Calculated properties

* H4CrO2Cl2 [No. 12]: SCAN+rVV10 (remark: not the ground state) computed largest gap near EF 1.434 eV, computed energy gap between occupied and unoccupied states 1.434 eV
* Rb2Ag2HfS4 [No. 21], Rb-site Sr, substituted fraction x = 1/8: mTASK computed largest gap near EF 2.965 eV, computed energy gap between occupied and unoccupied states 0.305 eV
* Sn3PtS4Se4 [P1], neutral Se vacancy (site 1 of 4), 24-atom cell: r2SCAN+D3(BJ) computed largest gap near EF 0.823 eV, computed energy gap between occupied and unoccupied states 0.823 eV
* Ag4Cu4Ti2SeS7 [C2], close pair: DD-RSH-CAM computed largest gap near EF 2.936 eV, computed energy gap between occupied and unoccupied states 2.936 eV
* wurtzite BP [P63mc], Se substituting for B, 1 in 36: HSE06 (remark: doubtful) computed largest gap near EF 0.229 eV [expt.: undoped BP (sphalerite): band gap 2.1 eV (298 K, approximate)]
* YCuS2 [No. 14]: HSE06 computed largest gap near EF 2.256 eV, computed energy gap between occupied and unoccupied states 2.256 eV
* Ga6Te4SeS, neutral antisite S on the Te sublattice (site 4 of 4) in a sheet, 60-atom simulation cell: PBEsol computed largest gap near EF 1.529 eV, computed energy gap between occupied and unoccupied states 1.529 eV
* TlCrO2Cl2 [Pmm2], Co substituting for Cr, 1 in 4: HISS computed largest gap near EF 1.572 eV, computed energy gap between occupied and unoccupied states 1.206 eV, cell spin magnetic moment 11 Bohr magnetons, maximum atom-resolved spin moment 2.656 Bohr magnetons
* CaTl2Br4 [No. 2]: B1WC computed largest gap near EF 4.111 eV, computed energy gap between occupied and unoccupied states 4.111 eV
* ordered In0.5Al0.5P [No. 25], neutral O interstitial, 24-atom simulation cell: RS-DDH computed largest gap near EF 2.049 eV, computed energy gap between occupied and unoccupied states 2.049 eV [expt.: In0.5Al0.5P (alloy, F-43m): smallest direct gap 2.61 eV (film, 6e+17 carriers per cm³, p-type cladding layer in laser structure, photoreflectance)]
* Y3InO6 [R-3]: HISS computed largest gap near EF 6.163 eV, computed energy gap between occupied and unoccupied states 6.163 eV [expt.: Y1.5In0.5O3 (alloy, Ia-3): band gap 4.7 eV (film, UV-vis transmission)]
* W4STe7 [Pm], neutral S-on-Te antisite (site 5 of 7), 24-atom cell: GW (G0W0@r2SCAN) computed largest gap near EF 1.024 eV, computed energy gap between occupied and unoccupied states 1.024 eV
* ordered W0.5Mo0.5S1.5Se0.5, two-dimensional (2D) nanosheet: PBEsol computed largest gap near EF 1.683 eV, computed energy gap between occupied and unoccupied states 1.683 eV
* IrAsTe [P213], Sb substituting for As, 1 in 8: HSE06 computed largest gap near EF 1.423 eV, computed energy gap between occupied and unoccupied states 1.423 eV
* Ga6P2AsSb3 [P1], neutral Ga interstitial, 24-atom cell: r2SCAN+SOC computed largest gap near EF 0.324 eV, computed energy gap between occupied and unoccupied states 0.000 eV
* stannite copper cadmium tin selenide [No. 121], Cu-site Na, substituted fraction x = 1/8: r2SCANh (remark: doubtful) computed largest gap near EF 0.605 eV [expt.: undoped Cu2CdSnSe4 (I-42m): band gap 0.9 eV]
* delafossite CuAlO2 [R-3m], Ir substituting for Cu, 1 in 16: HSEsol computed largest gap near EF 1.750 eV, cell spin magnetic moment 2 Bohr magnetons, maximum atom-resolved spin moment 1.536 Bohr magnetons
* MoReS4 [No. 6], S-site Br (site 6 of 8), substituted fraction x = 1/16: HSE06+D3(BJ) computed largest gap near EF 0.297 eV, computed energy gap between occupied and unoccupied states 0.000 eV
* γ-TaNO, Ta-site Bi (next to 4 N and 2 O), substituted fraction x = 1/16: optB88-vdW computed largest gap near EF 1.432 eV, computed energy gap between occupied and unoccupied states 1.432 eV [expt.: undoped TaNO (C2/m): band gap 2.03 eV (powder, optical)]
* ordered Cd0.8Zn0.2S [No. 82]: DD-PBE0 computed largest gap near EF 2.269 eV, computed energy gap between occupied and unoccupied states 2.269 eV
* ordered Cs0.5K0.5InI2 [No. 10], neutral vacancy on the In sublattice (site 2 of 2), 32-atom simulation cell: r2SCAN+rVV10 computed largest gap near EF 2.225 eV, computed energy gap between occupied and unoccupied states 0.000 eV
* ordered Cd0.5Zn1.5SiO4 [No. 44], Si-site Sn, substituted fraction x = 1/4: B1WC computed largest gap near EF 2.871 eV, computed energy gap between occupied and unoccupied states 2.871 eV
* RbCaH6N3 [No. 15], neutral vacancy on the N sublattice (4-fold site), 44-atom simulation cell: HSE06 computed largest gap near EF 3.629 eV, computed energy gap between occupied and unoccupied states 0.000 eV
* zinc-blende cadmium telluride [No. 216], Te-site S, substituted fraction x = 1/16: HSE06 computed largest gap near EF 1.540 eV, computed energy gap between occupied and unoccupied states 1.540 eV [expt.: undoped CdTe (zinc blende, F-43m): band gap 1.47 eV (298 K)]
* ordered Sc0.5Al0.5N [No. 160]: r2SCAN+D3(BJ)-ATM computed largest gap near EF 3.175 eV, computed energy gap between occupied and unoccupied states 3.175 eV
* Na2LiTlCl6 [No. 146], Na-site Pb (site 1 of 2), substituted fraction x = 1/6: HSE06 computed largest gap near EF 2.066 eV, computed energy gap between occupied and unoccupied states 0.983 eV, cell spin magnetic moment 1 Bohr magnetons, maximum atom-resolved spin moment 0.331 Bohr magnetons
* In2Ge2O7 [Fd-3m], Sr substituting for In, 1 in 8: HISS computed largest gap near EF 3.768 eV, computed energy gap between occupied and unoccupied states 0.000 eV, cell spin magnetic moment 1 Bohr magnetons, maximum atom-resolved spin moment 0.229 Bohr magnetons [expt.: undoped In2Ge2O7 (C2/m): band gap 4.43 eV]
* cadmium silicon phosphide chalcopyrite, Cd-site Zn, Zn doping level: 10%: HSE06 computed largest gap near EF 2.021 eV, computed energy gap between occupied and unoccupied states 2.021 eV [expt.: undoped CdSiP2 (chalcopyrite, I-42d): band gap 2.21 eV]
* Ga3AlB4N8 [P3m1]: r2SCAN computed largest gap near EF 3.502 eV, computed energy gap between occupied and unoccupied states 3.502 eV
* In4Al2P5Sb [P1], Sn substituting for P (site 4 of 5), 1 in 10: DD-r2SCANH (remark: doubtful: a missing or small moment may come from starting with too little spin, or none) computed largest gap near EF 0.713 eV, cell spin magnetic moment 0.000 Bohr magnetons, maximum atom-resolved spin moment 0.000 Bohr magnetons
* Zn6S2SeTe3 [No. 8], neutral O interstitial, 36-atom simulation cell: HSE06 computed largest gap near EF 1.848 eV, computed energy gap between occupied and unoccupied states 1.848 eV
* enargite-type copper thiophosphate, Cu-site Hf (site 1 of 2), substituted fraction x = 1/12: mTASK (remark: doubtful) computed largest gap near EF 0.378 eV